Computed values

Within GGA-PBEsol, AlSc2Ga3N6 in P3m1 is found to have a cell parameter a of 3.045 Å, a c lattice constant of 14.70 Å, a theoretical density of 5.768 g/cc, a mean nearest-neighbor separation of 2.124 Å, a minimum first-shell distance around Ga of 2.117 Å and a largest Ga–ligand distance in the first coordination shell of 2.153 Å.

Within rev-vdW-DF2, Ge2SiC3 in P3m1 is found to have a cell parameter a of 2.868 Å, a c lattice constant of 10.37 Å, a theoretical density of 4.707 g/cc and a mean nearest-neighbor separation of 1.857 Å.

niobium cobalt silicide (NbCoSi) in Pnma was studied in GGA-PBE, where its cell parameter a equals 6.253 Å, its lattice parameter b equals 3.658 Å and its c lattice constant equals 7.072 Å.

Within PBE+U, intermetallic Eu2Mn9Ru5 in I-42m is found to have a cell parameter a of 6.192 Å and a c lattice constant of 13.48 Å.

Within GGA-PBE, intermetallic Dy2Fe2Zn in Fdd2 is found to have a cell parameter a of 9.220 Å, a lattice parameter b of 15.04 Å and a c lattice constant of 5.473 Å.

Ta2CSi in R-3m was studied in GGA-PBEsol, where its cell parameter a equals 3.113 Å, its c lattice constant equals 19.78 Å, its theoretical density equals 12.06 g/cc and its mean nearest-neighbor separation equals 2.311 Å.

Within r2SCAN+D3(BJ), Ga4In4SSe7 in P3m1 (biaxially strained by +1.5% in the (0001) plane) is found to have a cell parameter a of 3.918 Å, a c lattice constant of 32.65 Å, a theoretical density of 5.062 g/cc, a mean nearest-neighbor separation of 2.542 Å, a minimum first-shell distance around Se of 2.506 Å and a largest Se–ligand distance in the first coordination shell of 2.621 Å.

copper zinc oxide (Cu2ZnO4) in I4_1/amd was studied in LDA, where its cell parameter a equals 5.378 Å, its c lattice constant equals 10.07 Å, its theoretical density equals 5.852 g/cc and its mean nearest-neighbor separation equals 1.839 Å.

MnP-type platinum silicide (+2% uniaxial deformation along [001]) was studied in GGA-PBEsol, where its cell parameter a equals 5.563 Å, its lattice parameter b equals 3.577 Å, its c lattice constant equals 6.046 Å, its theoretical density equals 12.32 g/cc, its mean nearest-neighbor separation equals 2.428 Å and its minimum first-shell distance around Pt equals 2.428 Å. Measurements on PtSi (Pnma) find a = 5.61, b = 3.6, c = 5.95 Å (powder, X-ray diffraction, on the paper's own axes). Measurements on unstrained PtSi (orthorhombic, Pnma) find a density of 12.47 g/cm³.

Within PBE+D3(BJ), tungsten niobium sulfide (WNbS4) in P-6m2 (biaxially strained by -1% in the (0001) plane) is found to have a cell parameter a of 3.192 Å, a c lattice constant of 12.01 Å, a theoretical density of 6.343 g/cc, a mean nearest-neighbor separation of 2.428 Å, a minimum first-shell distance around Nb of 2.442 Å and a largest Nb–ligand distance in the first coordination shell of 2.442 Å.

Within GGA-PBEsol, hafnium titanium tin oxide (Hf2TiSnO8) in Immm (-0.75% uniaxial deformation along [010]) is found to have a cell parameter a of 6.320 Å, a lattice parameter b of 6.636 Å, a c lattice constant of 6.737 Å, a theoretical density of 7.658 g/cc, a mean nearest-neighbor separation of 2.002 Å and a minimum first-shell distance around Hf of 2.056 Å.

NaLaZr2O6 in P4/mmm (at 8 GPa) was studied in GGA-PBE, where its cell parameter a equals 4.041 Å, its c lattice constant equals 8.269 Å, its theoretical density equals 5.416 g/cc, its mean nearest-neighbor separation equals 2.193 Å, its minimum first-shell distance around La equals 2.703 Å and its largest La–ligand distance in the first coordination shell equals 2.857 Å.

Within GGA-PBEsol, hafnium titanium nitride (Hf2TiN3) in Immm (biaxially strained by +1.5% in the (010) plane) is found to have a cell parameter a of 3.172 Å, a lattice parameter b of 4.385 Å, a c lattice constant of 9.493 Å, a theoretical density of 11.24 g/cc, a mean nearest-neighbor separation of 2.193 Å and a minimum first-shell distance around Ti of 2.193 Å.

Within GGA-PBEsol, intermetallic CuSn3 in C2/m (under 4 GPa pressure) is found to have a cell parameter a of 6.704 Å, a lattice parameter b of 3.181 Å, a c lattice constant of 8.140 Å, a theoretical density of 8.112 g/cc, a mean nearest-neighbor separation of 2.739 Å and a minimum first-shell distance around Cu of 2.646 Å.

Within PBE+U, europium gadolinium bromide (EuGdBr5) in C2/c is found to have a cell parameter a of 5.825 Å, a lattice parameter b of 20.11 Å, a c lattice constant of 7.221 Å and a conventional unit cell angle β of 95.00 degrees.

Within GGA-PBEsol, Cr2Te3 in P-31c (+2% biaxial strain in the (0001) plane) is found to have a cell parameter a of 6.897 Å, a c lattice constant of 11.73 Å, a theoretical density of 6.691 g/cc, a mean nearest-neighbor separation of 2.698 Å, a minimum first-shell distance around Te of 2.694 Å and a largest Te–ligand distance in the first coordination shell of 2.758 Å. When unstrained Cr2Te3 (P-31c) is measured, the density is 7 g/cm³. When unstrained Cr2Te3 (trigonal Cr2S3 type, P-31c) is measured, a = 6.814, c = 12.073 Å (300 K, neutron diffraction).

Within GGA-PBEsol, Ba2TiSnO6 in P4/mmm (-0.5% biaxial strain in the (001) plane) is found to have a cell parameter a of 4.047 Å, a c lattice constant of 8.124 Å, a theoretical density of 6.704 g/cc, a mean nearest-neighbor separation of 2.162 Å, a minimum first-shell distance around Sn of 2.024 Å and a largest Sn–ligand distance in the first coordination shell of 2.109 Å.

Within GGA-PBE, intermetallic Be5Sc in P6/mmm is found to have a cell parameter a of 4.522 Å, a c lattice constant of 3.523 Å, a theoretical density of 2.396 g/cc and a mean nearest-neighbor separation of 2.262 Å. As measured, it has a = 4.55, c = 3.5 Å (CaCu5 type) and a density of 2.381 g/cm³ (X-ray density).

VMoS3Te in P3m1 was studied in PBE+D3(BJ), where its cell parameter a equals 3.240 Å, its c lattice constant equals 12.06 Å, its theoretical density equals 5.615 g/cc and its mean nearest-neighbor separation equals 2.431 Å.

ZnMgGeO4 in Imma (+2% uniaxial deformation along [100]) was studied in GGA-PBEsol, where its cell parameter a equals 5.991 Å, its lattice parameter b equals 5.901 Å, its c lattice constant equals 8.456 Å, its theoretical density equals 5.028 g/cc, its mean nearest-neighbor separation equals 1.942 Å and its minimum first-shell distance around O equals 1.865 Å.

Within GGA-PBE, hafnium titanium vanadium nitride (Hf3TiVN5) in Imm2 (+2% uniaxial deformation along [010]) (remark: doubtful) is found to have a cell parameter a of 3.122 Å, a lattice parameter b of 4.512 Å, a c lattice constant of 15.54 Å, a theoretical density of 10.69 g/cc, a mean nearest-neighbor separation of 2.185 Å and a minimum first-shell distance around Hf of 2.175 Å.

copper zinc oxide (CuZn2O3) in P3m1 (P3m1 configuration, 33% heteroatomic pairs) was studied in GGA-PBE, where its cell parameter a equals 3.257 Å, its c lattice constant equals 15.95 Å, its theoretical density equals 5.495 g/cc and its mean nearest-neighbor separation equals 1.981 Å.

ordered Si1.5Ge0.5C in P3m1 (under 1.5 GPa pressure) was studied in GGA-PBEsol (remark: doubtful: the k-mesh, or the interpolation on it, may be too coarse), where its cell parameter a equals 3.051 Å, its c lattice constant equals 19.07 Å, its mean nearest-neighbor separation equals 2.043 Å and its largest Si–ligand distance in the first coordination shell equals 2.627 Å.

Within r²SCAN, intermetallic ThPd in Pnma (biaxially strained by +1.5% in the (001) plane) is found to have a cell parameter a of 7.417 Å, a lattice parameter b of 4.643 Å, a c lattice constant of 5.712 Å, a theoretical density of 11.43 g/cc, a mean nearest-neighbor separation of 2.966 Å and a minimum first-shell distance around Th of 2.975 Å. Measurements on ThPd (Pnma) find a = 7.249, b = 4.571, c = 5.856 Å (diffraction, on the paper's own axes).